DFT results

Li2S (space group P63/mmc), (11-20) surface, 9.7 Å film / DFT (r2SCAN) / average nearest-neighbor distance: 2.299 angstrom / film thickness measured between the outermost atomic centers: 7.678 angstrom / shortest interatomic distance: 2.205 angstrom
orthorhombic SrSnO3 (space group Pnma), Ta substituting for Sn, 1 in 8 / DFT (PBEsol) / computed maximum bandgap in the neighbourhood of the Fermi energy: 2.192 eV / computed energy gap between occupied and unoccupied states: 0.000 eV; vs measured: undoped SrSnO3 (Pnma): band gap = 3.88 eV (powder, optical absorption edge)
Ag₅Cu(010) surface (space group Amm2, No. 38), film 7.0 angstroms in thickness / HSE12 (remark: doubtful: it includes the strain energy of another functional's geometry) / γ_surf: 0.9 J m-2
Sr₂RuZnO₆ (space group C2/m, No. 12) / PBEsol+DMFT / highest long-lived on-site d-electron moment in the paramagnetic (PM) phase: 1.463 μB / maximum instantaneous local moment of a d shell: 2.122 μB
YTiNbIr2 (space group I-4m2) / r²SCAN+SOC / computed band gap Eg: 0.0 eV
Rh₅In₆ (space group Immm, No. 71) / hybrid DFT (HSE06) / N(E) within ~0.4 eV of EF: 0.308 states/eV per atom
LiAlSe₂ (space group P-4m2, No. 115) / DFT (r2SCAN) / computed band gap Eg: 2.8 eV; vs measured: LiAlSe2 (Pna21): band gap = 3.6 eV (powder, optical band gap)
Hf₄SiN₂ (space group Cmcm, No. 63), neutral native Hf interstitial, 42-atom supercell, elemental reference states / PET-MAD-S 1.6 (machine-learned potential) / defect formation energy: 8.4 eV